According to GGA-PBEsol, K2NaVO8 (space group I-42m) has a bulk modulus B of 37 GPa.
According to HISS, LiAg3O2 (space group Amm2, orthorhombic) (remark: doubtful: the cell and its end members may not have kept one structure) has a ΔE_mix vs. P42/mnm Li2O and P42/mnm Ag2O of -26.92 meV atom⁻¹.
According to PET-OMAD-S (machine-learned potential), Mg2Hf2Pd (space group I4/mmm, tetragonal) (remark: without LO-TO splitting) has a maximum zone-center phonon frequency (no LO-TO splitting) of 248 1/cm.
At the HSE06 hybrid DFT level, AlB2Sb3 (space group P3m1) shows a cell volume per atom of 21.4 Å3/atom.
According to r2SCAN meta-GGA, CaSnO3 (space group R-3) has a static k value of 10.1. Experimentally, CaSnO3 (perovskite, Pnma) has a static permittivity of 14 (ceramic, 293 K, at 1 MHz).
According to MGGAC, AgIn4AlSe8 (space group P-42m, tetragonal) has an average electron effective mass of 0.21 m_0.
At the EAM (force field) level, TiMo2Pt (space group Ama2, orthorhombic) shows a modulus of rigidity (Hill average) of 80.27 GPa, an aggregate Young's modulus Y (VRH) of 213.9 GPa, a Poisson's ratio from the Hill-averaged bulk and shear moduli of 0.332, a longitudinal wave velocity of the polycrystalline aggregate of 5.380 km/s, a transverse elastic wave velocity in the polycrystal of 2.696 km/s and a Debye temperature from elastic wave velocities of 354.7 K.
According to GGA-PBEsol, LaYAuPd (space group F-43m, cubic) has a Debye temperature from elastic wave velocities of 148.8 K.
At the mBJ level, GaAlN2 (space group R3m) shows an average electron effective mass of 0.29 m_0.
At the r2SCAN meta-GGA level, ordered Al0.4Ga0.6Sb0.4As0.6 (space group Cm, monoclinic) shows a mean separation ⟨d⟩ between aluminum and its 4 closest neighbors of 2.528 angstrom and a mean separation ⟨d⟩ between gallium and its 4 closest neighbors of 2.548 angstrom.
At the GGA-PBEsol level, Co3NiRu4 (space group Im-3m, cubic) (remark: doubtful: the cell is unstable against strain in DFT) shows an elastic constant C11 of 205.7 GPa, an elastic constant C12 of 315.4 GPa and an elastic constant C44 of 187.7 GPa.
At the GGA-PBEsol level, AgZn2BO4 (space group I-42m, tetragonal) shows a lowest optical-branch frequency at the BZ center (negative for an imaginary mode) of 74.91 1/cm.
According to r2SCAN meta-GGA, M-YTaO4 (space group C2/c, monoclinic) (at 1.5 gigapascals) has a cell volume per atom of 12.2 Å3/atom. In experiments on YTaO4 (P2/c) at ambient pressure, the volume is 12.22 Å³/atom (diffraction).
According to GGA-PBEsol, Cs2MoOBr5 (space group I4mm, tetragonal) (biaxially strained by +1.5% in the (001) plane) has a net magnetic moment μ of 0.11 Bohr magnetons per atom.
At the DFT-LDA level, Zr4N (space group Cmmm, orthorhombic) (remark: doubtful: it includes the strain energy of another functional's geometry) shows an enthalpy of formation of -0.84 eV/atom.
At the HSE06 hybrid DFT level, Pd2PtTe3Se3 (space group R3, rhombohedral) shows a theoretical Eg of 0.00 eV.
At the GGA-PBEsol level, ScBiO3 (space group Cc) (-1.5% biaxial strain in the (001) plane) shows a unit cell dimension a of 9.680 angstrom, a lattice parameter b of 5.696 angstrom, a c of 10.07 angstrom, a theoretical density of 7.594 g/cc, a mean distance to the closest neighbouring atom of 2.102 angstrom and a minimum first-shell coordination distance d_min of Bi of 2.199 angstrom.
At the GGA-PBEsol level, La2AgCuSi2 (space group P-6m2, hexagonal) shows a bulk modulus B of 86 GPa.
According to r2SCAN meta-GGA, Cs5AgCl4 (space group I4/mmm, tetragonal) (-1.6% [001] uniaxial strain) has an elastic strain energy of 1.080 meV atom⁻¹ and a tension-positive uniaxial stress of -0.499 GPa.
At the r²SCAN+rVV10 level, scheelite-type SrMoO4 (space group I41/a) (+4.5% biaxial strain in the (100) plane) shows an elastic strain energy of 18.65 meV atom⁻¹ and an average in-plane stress (σxx + σyy)/2 (tensile > 0) of 4.401 GPa.
At the WC level, WP4 (space group C2/c, monoclinic) (remark: doubtful: it includes the strain energy of another functional's geometry) shows an enthalpy of formation of -0.32 eV/atom.
At the GGA-PBEsol level, Zr3PtCu2Al3 (space group P-62m, hexagonal) shows a lowest optical-branch frequency at the BZ center (negative for an imaginary mode) of 119.8 1/cm, an ab-plane electron-phonon resistivity at 300 K of 66.43 μΩ cm, a phonon-limited resistivity along the c axis at 300 K of 40.77 μΩ cm, an electron-phonon coupling constant λ of 0.262 and a mean free path of electrons at 300 K of 5.180 nm.
According to GGA-PBEsol, RbLaO2 (space group P63/mmc) has a cell volume per atom of 19.3 Å3/atom. Measurements on RbLaO2 (R-3m) find a volume of 19.82 Å³/atom (diffraction).
According to HSE06 hybrid DFT, ordered Ga0.5Al0.5As0.5P0.25Sb0.25 (space group P2, monoclinic) has a theoretical Eg of 1.14 eV.